Lattice constant a: calculated and measured

Sc6NiTe2 (P-62m)
- calculated, DFT (PBEsol): 7.685 Å
- lab: 7.741 Å (polycrystal, 295 K, powder X-ray diffraction)

BaAuAs (P63/mmc)
- calculated, DFT (r2SCAN): 4.571 Å
- calculated, DFT (PBEsol): 4.529 Å
- lab: 4.535 Å (diffraction)

Ga2Se2Te (I41md)
- calculated, DFT (r2SCAN): 7.342 Å
- calculated, hybrid DFT (HSE06): 7.349 Å
- lab: 7.261 Å (diffraction)

AlB2-type LuB2
- calculated, DFT (PBE): 3.234 Å
- calculated, DFT (PBEsol): 3.213 Å
- calculated, hybrid DFT (HSE06): 3.231 Å
- lab: 3.246 Å (hexagonal)
- lab: 3.239 Å (hexagonal AlB2 type, powder XRD)
- lab: 3.244 Å (AlB2 type)
- lab: 3.244 Å (diffraction)

NiTa2O6 (P42/mnm)
- calculated, DFT (PBEsol): 4.726 Å
- calculated, DFT (LDA): 4.678 Å
- calculated, DFT (r2SCAN): 4.731 Å
- lab: 4.722 Å (diffraction)
- lab: 4.71 Å (tetragonal, FeTa2O6 type)

Rb2Sn2O3 (R-3m)
- calculated, DFT (PBE): 6.238 Å
- calculated, DFT (PBEsol): 6.114 Å
- calculated, DFT (r2SCAN): 6.118 Å
- lab: 6.086 Å (diffraction)

CrBO3 (R-3c)
- calculated, PBE+U: 4.647 Å
- calculated, DFT (r2SCAN): 4.587 Å
- calculated, DFT (PBEsol): 4.568 Å
- lab: 4.573 Å (diffraction)

TlPd5As (P4/mmm)
- calculated, DFT (r2SCAN): 4.037 Å
- lab: 4.001 Å (powder XRD)

Be15Nb6Ni8 (Fm-3m)
- calculated, DFT (PBE): 10.71 Å
- lab: 10.73 Å (G phase, Mg6Cu16Si7 type)

YRe2 (P63/mmc)
- calculated, DFT (PBE): 5.419 Å
- lab: 5.396 Å (MgZn2 type (C14))

BaGe2 (P4332)
- calculated, hybrid DFT (HSE06): 6.937 Å
- lab: 6.88 Å (cubic SrSi2 type)

RbAlO2 (Fd-3m)
- calculated, DFT (PBEsol): 8.044 Å
- calculated, DFT (PBE): 8.115 Å
- lab: 7.91 Å (diffraction)